Simulation summary

Task: estimate the r²SCAN result for rhombohedral Cu5Zn4Ga in R-3m, No. 166.
Answer: formation energy per atom -0.1 eV atom⁻¹

Task: estimate the r²SCAN result for tetragonal Sn2Nb2O7 in I41, No. 80.
Answer: formation energy per atom -2.3 eV atom⁻¹

Task: estimate the r²SCAN+rVV10 result for tetragonal Cs3MgI4Br in I4/mcm, No. 140.
Answer: formation energy per atom -1.7 eV atom⁻¹

Task: estimate the r²SCAN+rVV10 result for rhombohedral Sr2Pt in R-3m, No. 166.
Answer: formation energy per atom -0.6 eV atom⁻¹

Task: estimate the GGA-PBEsol result for hexagonal InNbS2 in P-6m2, No. 187.
Answer: formation energy per atom -0.9 eV atom⁻¹

Q: What does r²SCAN give for t-barium tetrafluorostannate?
A: The formation energy per atom is -3.3 eV atom⁻¹.

Q: What does r²SCAN give for tetragonal Cu2HgI4 (copper(I) tetraiodomercurate(II)) in P-42m, No. 111?
A: The formation energy per atom is -0.3 eV atom⁻¹.

Task: estimate the r²SCAN+rVV10 result for hexagonal CaBeB in P-6m2, No. 187.
Answer: formation energy per atom 0.2 eV atom⁻¹

Task: estimate the r²SCAN result for cubic MgAuSb in F-43m, No. 216.
Answer: formation energy per atom -0.5 eV atom⁻¹

Task: estimate the r²SCAN+rVV10 result for LiBePO4 in Pnn2.
Answer: formation energy per atom -2.7 eV atom⁻¹

Q: What does r²SCAN give for rhombohedral ordered Na1.75Li0.25O in R3m, No. 160?
A: The formation energy per atom is -1.4 eV atom⁻¹.

Q: What does r²SCAN+rVV10 give for orthorhombic Tl2W2O7 in Amm2, No. 38?
A: The formation energy per atom is -1.9 eV atom⁻¹.

Q: What does r²SCAN give for Th2Os3Al9 in Cmcm?
A: The formation energy per atom is -0.6 eV atom⁻¹.

Q: What does HSE give for orthorhombic ZnSiN2 (zinc silicon nitride) in Pmc21, No. 26?
A: The formation energy per atom is -0.8 eV atom⁻¹.

Task: estimate the r²SCAN result for tetragonal BaPtSn3 in I4mm, No. 107.
Answer: formation energy per atom -0.7 eV atom⁻¹

As measured, SrMoO3 (Pm-3m) has a formation enthalpy of -1280 kJ/mol.
Q: What does r²SCAN give for perovskite strontium molybdate(IV) in Pm-3m, No. 221?
A: The formation energy per atom is -2.6 eV atom⁻¹.

Task: estimate the r²SCAN result for orthorhombic Ba3LuSb2O9 in Immm, No. 71.
Answer: formation energy per atom -2.7 eV atom⁻¹

Task: estimate the HSE result for tetragonal MgGa2GeN4 in I-42m, No. 121.
Answer: formation energy per atom -0.6 eV atom⁻¹

Task: estimate the GGA-PBE result for monoclinic K2VMo5S6 in Pm, No. 6.
Answer: formation energy per atom -0.8 eV atom⁻¹

Q: What does r²SCAN give for half-Heusler titanium nickel tin?
A: The formation energy per atom is -0.6 eV atom⁻¹.

Q: What does r²SCAN give for orthorhombic CaPtAl in Pnma, No. 62?
A: The formation energy per atom is -1.0 eV atom⁻¹.

As measured, LaNi2 (phase not stated) has a formation enthalpy of -59.9 kJ/mol.
Task: estimate the r²SCAN result for tetragonal LaNi2 in I41/amd, No. 141.
Answer: formation energy per atom -0.3 eV atom⁻¹

In experiments on GaSe (P-6m2), the formation enthalpy is -159 kJ/mol (298 K).
Task: estimate the r²SCAN+D4 result for trigonal GaSe (gallium selenide) in P3m1, No. 156.
Answer: formation energy per atom -0.7 eV atom⁻¹

Task: estimate the r²SCAN result for monoclinic CsNbWO6 in Cc, No. 9.
Answer: formation energy per atom -2.7 eV atom⁻¹